Calculations on ThSi2-type BaGe₂ with PBE yield a calculated E_gap of 0.0 eV. In experiments on BaGe2 (orthorhombic, Pnma), the band gap is 1.0 eV. Calculations on ZnCr₂O₄ (space group Fd3̄m) (structure optimized with r2SCAN+U) with HSE06 yield a calculated E_gap of 4.6 eV. Calculations on Ag2In2GeSe6 (space group Cc) with MS2 yield a calculated E_gap of 0.7 eV. When it is measured, the optical gap is 1.59 eV (single crystal, 200 K). Calculations on CaAlSiN3 (space group Cc) with HSEsol yield a calculated E_gap of 4.7 eV. As measured, CaAlSiN3 (orthorhombic, Cmc21) has a band gap of 4.91 eV. With PBE0, we obtain for KAg2SbS4 (space group I-42m) a calculated E_gap of 2.4 eV. Calculations on KBH₄ (space group P4₂/nmc) with PBE0 yield a calculated E_gap of 8.2 eV. Calculations on Li₂SO₄·H₂O (space group P2₁) with HSE06+D3 yield a calculated E_gap of 7.9 eV. Calculations on HgIn₂S₄ thiospinel (r2SCAN-optimized structure) with HSE06 yield a calculated E_gap of 1.4 eV. In experiments on it, the band gap is 1.64 eV (300 K, optical transmission).